Calculated properties

C28H22O2S4 [P21/c], at 1.5 GPa / r2SCAN+D3(BJ) / volume 9.6 Å³/atom [experiment: C28H22O2S4 (P21/c) at ambient pressure: volume = 10.96 Å³/atom (173 K, diffraction)]
Ni3S4Sn [P-43m] / r²SCAN / volume 17.3 Å³/atom
AlCu4Ga2InPd4Zr4 [I-42m] / SOGGA11 / volume 16.8 Å³/atom
Nb3In [Pm-3n] / PET-OMAD-S (machine-learned potential) / volume 18.2 Å³/atom [experiment: volume = 18.64 Å³/atom (diffraction)]
Br5Li2Ni [Cm], -0.8% biaxial strain in the (010) plane / PET-OMat-S (machine-learned potential) / volume 26.4 Å³/atom
LaCmBr3Cl3 [P-6] / PBEsol / volume 26.9 Å³/atom
B5InP3Sb3 [P3m1] / PET-OMat-S (machine-learned potential) / volume 18.1 Å³/atom
HfSi3C4 [Amm2], Imm2 order with 42% unlike pairs / HSE06 / volume 11.6 Å³/atom
FeNi9Zn2 [P4/mmm], -2% biaxial strain in the (001) plane / PET-OMat-S (machine-learned potential) / volume 11.0 Å³/atom
Ag3Pd5 [C2/m], C2/m order with 54% unlike pairs / EAM (force field) / volume 15.5 Å³/atom
MnSe3V [P21/m] / rVV10 / volume 20.2 Å³/atom
AsBiIn2 [P-4m2] / r²SCAN / volume 33.3 Å³/atom
Ni5PdSe2Te6 [R3m], +2% biaxial strain in the (0001) plane / PBEsol / volume 20.9 Å³/atom
IrRb4S4 [C2/m] / HSE06 (remark: not the ground state) / volume 32.7 Å³/atom
C3GaTi4 [P63/mmc], +2% biaxial strain in the (0001) plane / GFN1-xTB (tight binding) / volume 11.6 Å³/atom
Au4SbSn [P4mm] / OFR2 / volume 20.4 Å³/atom